rhombohedral GeI3 (space group R-3, rhombohedral)
functional: rev-vdW-DF2
volume: 42.4 Å³ per atom

tetragonal Sn2NiPd (space group P4mm, tetragonal), +4.5% (001) biaxial strain
functional: r2SCAN meta-GGA
volume: 19.2 Å³ per atom

rhombohedral Co9WVTi (space group R3m, rhombohedral), -1.2% (11-20) biaxial strain
functional: r2SCAN meta-GGA
volume: 10.8 Å³ per atom

MoRe2B4 (space group Immm)
functional: PET-OMat-S (machine-learned potential)
volume: 9.6 Å³ per atom

hexagonal Ti3C2Si (space group P63/mmc, hexagonal), at 3 GPa
functional: r²SCAN+rVV10
volume: 11.8 Å³ per atom
expt.: Ti3C2Si (P63/mmc) at ambient pressure: volume 12.06 Å³/atom (diffraction)

orthorhombic MoW2ReSe8 (space group Imm2, orthorhombic)
functional: rev-vdW-DF2
volume: 20.5 Å³ per atom

tetragonal ScCs2I5 (space group P4/mmm, tetragonal), +0.75% uniaxial strain parallel to [001]
functional: HSE06 hybrid DFT
volume: 52.0 Å³ per atom

trigonal SnHf2S4Se2 (space group P-3m1, trigonal)
functional: r²SCAN+D3(BJ)
volume: 23.6 Å³ per atom